Simulation summary

## Cs2InBiI6 (R3)
r2SCAN meta-GGA results
remark: doubtful
formation enthalpy: -1.21 eV atom⁻¹

## PdCrS4 (palladium chromium sulfide) (P2/m)
r2SCAN meta-GGA results
remark: doubtful: it includes the strain energy of another functional's geometry
formation enthalpy: -0.48 eV atom⁻¹

## GePt2S4Se2 (P3m1)
SevenNet-0 (machine-learned potential) results
remark: doubtful: it includes the strain energy of another functional's geometry
formation enthalpy: -0.30 eV atom⁻¹

## intermetallic SrCaMg4Cu4 (P-1)
DFT (PBEsol) results
density: 3.688 g/cm3
mean nearest-neighbour distance: 2.650 Å
a: 5.649 Å
b lattice parameter: 6.590 Å
length of lattice vector c: 6.596 Å
mean Sr-site bond distance (CN = 6): 3.100 Å

## intermetallic Ag2CuBi3 (P3m1)
optB86b-vdW results
density of states within about 0.2 eV of the Fermi energy: 0.352 states/eV per atom

## intermetallic TiAg8 (I4/mmm)
vdW-DF-cx results
net magnetic moment μ: 0.15 μB/atom

## TiAs2O6F2 (P-3m1)
r2SCAN+rVV10 results
calculated band gap E_g: 2.86 eV

## AuRb2Cs3SbP (R3m)
DD-RSH-CAM results
calculated band gap E_g: 1.69 eV

## Ti2Te (titanium telluride) (P63/mmc)
HSE06 hybrid DFT results
elastic stiffness constant C33: 239.3 GPa
elastic stiffness constant C44: 83.38 GPa
Poisson's ratio (Voigt–Reuss–Hill average): 0.262
polycrystalline longitudinal sound velocity: 5.498 km s⁻¹
polycrystalline transverse sound velocity: 3.122 km s⁻¹
Debye temperature derived from elastic moduli: 382.6 K

## CeRuCo (Imma)
PET-OMat-S (machine-learned potential) results
G_VRH: 11.88 GPa
Hill-averaged Young's modulus: 34.59 GPa
Poisson's ratio (Voigt–Reuss–Hill average): 0.455
polycrystalline longitudinal sound velocity: 3.778 km s⁻¹
polycrystalline transverse sound velocity: 1.083 km s⁻¹
Debye temperature derived from elastic moduli: 144.7 K

## Al2Ga3P4As (R3m), on the lattice of In3Al2P4As
AM05 results
CBM effective mass: 0.06 mₑ

## intermetallic IrRh3Al12 (Imm2)
SCAN+rVV10 results
density of states within about 0.4 eV of the Fermi energy: 0.218 states/eV per atom

## RuTi2O6 (ruthenium titanium oxide) (P312), -1.5% biaxial strain in the (0001) plane
r2SCAN meta-GGA results
a: 4.854 Å
length of lattice vector c: 4.500 Å
density: 5.295 g/cm3
mean nearest-neighbour distance: 1.961 Å
shortest bond length from Ru to its first coordination sphere: 1.975 Å
longest Ru bond length in the first coordination shell: 1.975 Å

## Hf6Co4Cu5Au (Amm2), at 12 GPa
HSE06 hybrid DFT results
density of states within about 0.4 eV of the Fermi energy: 0.399 states/eV per atom

## V2Ti2O7 (vanadium titanium oxide) (Fd-3m)
r2SCAN meta-GGA results
remark: doubtful: two programs disagree under PBEsol
largest atomic spin magnetic moment: 1.935 Bohr magnetons

## GeS2 (I-42d), -1% biaxial strain in the (100) plane
DFT-LDA results
V/N: 21.4 A^3/atom
observed: unstrained GeS2 (I-42d): volume 22.88 Å³/atom (diffraction)

## SbGaO2S (P4mm)
DFT (PBEsol) results
calculated smallest direct gap: 2.302 eV

## PbCd4Se5 (lead cadmium selenide) (Imm2), -4.5% uniaxial strain along [001]
HSE06 hybrid DFT results
a: 4.440 Å
b lattice parameter: 23.18 Å
length of lattice vector c: 5.959 Å
density: 5.695 g/cm3
mean nearest-neighbour distance: 2.683 Å
shortest bond length from Se to its first coordination sphere: 2.649 Å

## RbK4CuBi2 (R-3m)
HSE06 hybrid DFT results
bulk modulus B_0: 14 GPa

## MgZn2Hg2Te5 (magnesium zinc mercury telluride) (Imm2)
r2SCAN meta-GGA results
V/N: 32.3 A^3/atom

## Ta4Ir5Sb5 (I-4)
MACE-MPA-0+D3(BJ) (machine-learned potential) results
G_VRH: 31.68 GPa
Hill-averaged Young's modulus: 89.74 GPa
elastic stiffness constant C11: 217.5 GPa
elastic stiffness constant C12: 159.9 GPa
elastic stiffness constant C13: 158.0 GPa
elastic stiffness constant C33: 221.8 GPa

## intermetallic LaPd (Cmcm)
DFT (PBEsol) results
V/N: 24.5 A^3/atom

## ordered K0.2Na0.8Cl (Immm)
DFT (PBEsol) results
Debye temperature derived from elastic moduli: 287.3 K

## AgCd2AlS4 (silver cadmium aluminum sulfide) (I-42m)
r2SCAN meta-GGA results
directionally averaged hole effective mass (harmonic mean): 1.328 mₑ
G_VRH: 18.91 GPa
Hill-averaged Young's modulus: 51.70 GPa
elastic stiffness constant C11: 81.82 GPa
elastic stiffness constant C12: 57.47 GPa